Q: What does PET-OMAD-S (machine-learned potential) give for zinc germanium dinitride (R3m, no. 160) (remark: without LO-TO splitting)?
A: The highest zone-center phonon frequency is 762 cm-1.
When ZnGeN2 (Pna21) is measured, the highest zone-centre phonon is 785.9 cm⁻¹ (single crystal, polarized micro-Raman).

Task: estimate the DFT (PBEsol) result for t-zirconium oxide (remark: without LO-TO splitting).
Answer: highest zone-center phonon frequency 641 cm-1
Experimentally, ZrO2 (P42/nmc) has a highest zone-centre phonon of 648 cm⁻¹ (tetragonal, powder, Raman spectroscopy).